Simulation summary

When InGa5Al2N8 (space group I-4m2, No. 119) is calculated with GGA-PBEsol, the calculated E_gap is 1.72 eV.
When α-quartz SiO2 (-1% biaxial strain in the (0001) plane) is calculated with Tersoff (force field), the E_strain is 0.901 meV atom⁻¹ and the average in-plane stress (σ_xx + σ_yy)/2 (tensile > 0) is -1.062 GPa.
We ran GGA-PBEsol on ordered Ge0.25Si0.75 (space group P2/m, No. 10) (-0.8% biaxial strain in the (100) plane) (remark: without LO-TO splitting) and found that its ω_max(Γ) is 500 cm⁻¹. As measured, Ge0.25Si0.75 (diamond-type random alloy, Fd-3m) has a highest zone-centre phonon of 502 cm⁻¹ (film, 300 K, Raman scattering).
We ran LDA on Mn2CoNi (space group Pmmm, No. 47) (+1% biaxial strain in the (001) plane) and found that its magnetic moment per atom is 0.00 μ_B/atom.
We ran GGA-PBE on ZrTi2Si3O12 (space group P1, No. 1) and found that its calculated lowest direct band-gap energy E_dir is 4.180 eV.
We ran GGA-PBE on HAlO2 (space group Pnma, No. 62) (on the lattice of HGaO2) and found that its m_h* (harmonic average over directions) is 3.373 mₑ.
We ran PET-MAD-S 1.6 (machine-learned potential) on In2GaAlSb4 (space group Pmm2) (-3% uniaxial strain along [010]) and found that its E_strain is 5.672 meV atom⁻¹ and its σ (uniaxial, tension positive) is -1.889 GPa.
When Ba3Sr2Bi3 (space group P-4m2, No. 115) is calculated with MACE-MPA-0 (machine-learned potential) (remark: without LO-TO splitting), the ω_max(Γ) is 106 cm⁻¹.
We ran GGA-PBEsol on YSc2N3 (space group P21/m, No. 11) (remark: without LO-TO splitting) and found that its ω_max(Γ) is 621 cm⁻¹.
When InAlSb2 (space group P3m1) is calculated with HSE06@PBE, the calculated lowest direct band-gap energy E_dir is 0.951 eV.
When B4N3P (space group Cm, No. 8) is calculated with GGA-PBE, the ΔE_f is -0.57 eV per atom.
When MoSi2-type TaNi2 (at 6 GPa) is calculated with GGA-PBE, the ρ_0λ within the basal plane is 12.26 10⁻¹⁶ Ω m² and the (ρλ)_c is 15.14 10⁻¹⁶ Ω m².
We ran GGA-PBEsol on CdHgSTe (space group P3m1, No. 156) (+0.8% biaxial strain in the (0001) plane) and found that its average volume per atom is 30.0 A^3/atom.
We ran vdW-DF-cx on InGa2Al2P5 (space group Imm2) and found that its average volume per atom is 21.8 A^3/atom.
We ran PBE+D3(BJ) on α-PbO (space group P4/nmm, No. 129) and found that its softest optical mode frequency at q = 0 (negative if unstable) is 81.40 cm⁻¹.
We ran SevenNet-l3i5 (machine-learned potential) on PdNi2 (space group P-3m1) and found that its average volume per atom is 12.7 A^3/atom.
We ran rigid-ion Morse (force field) on MgZn2O3 (space group Cm, No. 8) (+3.6% biaxial strain in the (100) plane) and found that its E_strain is 16.68 meV atom⁻¹ and its average in-plane stress (σ_xx + σ_yy)/2 (tensile > 0) is 6.255 GPa.
When W2NbC3 (space group Immm, No. 71) is calculated with LAK, the calculated E_gap is 0.00 eV.
We ran GGA-PBE on YNi4Al (space group P-6m2, No. 187) (-1% biaxial strain in the (10-10) plane) and found that its unit-cell parameter c is 3.826 Å, its crystallographic density D_x is 6.861 g cm⁻³, its mean NN distance is 2.483 Å, its min. Al–1NN distance is 2.412 Å, its maximum distance from Al to its first-shell neighbors is 2.432 Å and its perpendicular strain ε_⊥ along the (10-10) normal is 0.894 %.
When TiNbSi4 (space group F222) (-1.6% uniaxial strain along [100]) is calculated with GGA-PBEsol, the N(E) within ~0.2 eV of E_F is 0.268 states/eV per atom, the E_strain is 4.432 meV atom⁻¹ and the σ (uniaxial, tension positive) is -6.083 GPa.
When Ga2AlAs3 (space group Imm2, No. 44) (+0.8% uniaxial strain along [010]) is calculated with PET-OMat-S (machine-learned potential), the E_strain is 0.465 meV atom⁻¹ and the σ (uniaxial, tension positive) is 0.792 GPa.
We ran r²SCAN on ordered Ba0.75Sr0.25Si2 (space group R32, No. 155) (remark: doubtful: it includes the strain energy of another functional's geometry) and found that its ΔE_f is -0.42 eV per atom.
We ran GFN1-xTB (tight binding) on ordered MoS1.5Se0.5 (space group P3m1, No. 156) (remark: doubtful: it relaxed to a cell whose proportions differ from the given one's by over 8%) and found that its m_h* (harmonic average over directions) is 1.216 mₑ.
We ran revTPSS on ordered In0.2Ga0.8As (space group I-4, No. 82) and found that its ΔE_f is -0.28 eV per atom.